Calculated properties

crystal	symmetry	system	experiment	theory	result
cubic perovskite lanthanum manganese oxide	-	under 2 GPa	-	LDA+U	net magnetization 0.8 μB per atom
lithium metatantalate	P4/mbm, #127	-	LiTaO3 (R3c): volume 10.57 Å³/atom (293 K, diffraction)	PET-OMAD-S (machine-learned potential)	V/N 11 Å3/atom
SnGe	P63mc	+0.8% uniaxial strain along [11-20]	-	DFT (PBE)	strain averaged over the two transverse directions -0.172 %
Ti2SrCaO6	P4/mmm, #123	-	-	DFT (PBE)	V/N 12 Å3/atom
tantalum(V) oxide	Pmmn, #59	(001) in-plane biaxial strain of +1.5%	-	vdW-DF	CBM effective mass 0.43 m_e
Ta2AgLaO7	I-4m2, #119	-	-	DFT (PBEsol)	a 3.885 angstrom; unit-cell parameter c 21.15 angstrom; crystal density 7.500 g/cm^3; average nearest-neighbor distance ⟨dNN⟩ 2.033 angstrom
NiMnF4	P4/nbm, #125	-	-	optB86b-vdW	maximum atom-resolved spin moment 4.460 μ_B
TiTaW2Mo4	P4/mmm	+2.25% biaxial strain in the (001) plane, other dimensions held	-	DFT (PBEsol)	average nearest-neighbor distance ⟨dNN⟩ 2.766 angstrom; minimum distance from Mo to its nearest neighbors 2.764 angstrom; maximum distance from Mo to its first-shell neighbors 2.772 angstrom
AgNO3	R3m	-	-	GW (G0W0 from PBE)	calculated bandgap 4.0 eV
MgSb2O5	Cmcm	-	-	DFT (PBEsol)	V/N 14 Å3/atom
vacancy-ordered double perovskite rubidium hexabromostannate(IV)	-	(110) in-plane biaxial strain of +0.5%	-	GLLB-SC	CBM effective mass 0.48 m_e
AlScMgO4	R3m, #160	-	-	PBE0	calculated smallest valence-to-conduction band gap at the same k-point 6.626 eV